When FePd2Pt2 in C2/m, No. 12 is calculated with r²SCAN, the volume is 14.7 Å³ per atom.
We ran r²SCAN on Sc3MgCd4 in I4/mmm, No. 139 and found that its density is 5.92 g/cm³, its energy above competing phases is -1 meV/atom, its cohesive energy is 2.56 eV/atom and its states at Fermi level is 0.43 per eV per atom.
We ran r²SCAN on Hf2IrN2 in P-3m1, No. 164 and found that its density is 13.06 g/cm³, its energy above competing phases is 516 meV/atom, its cohesive energy is 6.99 eV/atom and its states at Fermi level is 0.22 per eV per atom.
In experiments on BaCu2Se2 (Pnma), the volume is 21.75 Å³/atom (diffraction). We ran r²SCAN on orthorhombic BaCu2Se2 and found that its volume is 21.7 Å³ per atom.
When MgZn4Se5 in P3m1, No. 156 is calculated with r²SCAN, the volume is 23.4 Å³ per atom.
Experimentally, Nb3Ir (Pm-3n) has a density of 11.52 g/cm³. We ran r²SCAN on Nb3Ir in Pm-3n, No. 223 and found that its density is 11.46 g/cm³, its energy above competing phases is -115 meV/atom, its cohesive energy is 7.09 eV/atom and its states at Fermi level is 0.54 per eV per atom.
Experimentally, BaY2NiO5 (Immm) has a volume of 13.63 Å³/atom (diffraction). We ran r²SCAN on BaY2NiO5 in Immm, No. 71 and found that its volume is 13.6 Å³ per atom.
When the (310) surface of Ta5W in C2/m is calculated with r²SCAN, the work function is 4.84 eV.
When RbLi2PTe4 in I-42m, No. 121 is calculated with r²SCAN, the electronic permittivity by r2SCAN is 5.94.
We ran the study of doping limits (r²SCAN, against HSE06's band edges) on ErAsTe in Pnma, No. 62 and found that its n-type doping limit below the conduction-band bottom is -0.27 eV, its p-type doping limit above the valence-band top is -0.46 eV and its lower doping limit is -0.46 eV.
We ran r²SCAN on BaSrPb2O6 in Pmc21 and found that its density is 7.97 g/cm³, its energy above competing phases is 9 meV/atom and its cohesive energy is 4.57 eV/atom.
We ran r²SCAN+rVV10 on the (310) surface of NiBi3 in Im-3 (no spin) and found that its surface energy is 0.73 J/m².
We ran r²SCAN on a (20-21)-oriented Sc6Ga2O surface in P-3m1, No. 164 (remark: on (20−21), with the saddle 0.03 eV below the gas) and found that its barrier to splitting gaseous H2 in r2SCAN is 0 eV.
We ran r²SCANh on Ag6SiO4(SO4) in I41/amd and found that its computed band gap is 0.80 eV.
When the (10-15) surface of Au2Sb3 in P63/mmc is calculated with r²SCAN+D4 (remark: perhaps lowered by a distortion), the surface energy is 0.49 J/m².
When a (1 0 0)-oriented Mg7ZnSc16O32 surface in P-43m, No. 215 is calculated with r²SCAN (remark: may be polar), the surface energy is 1.94 J/m².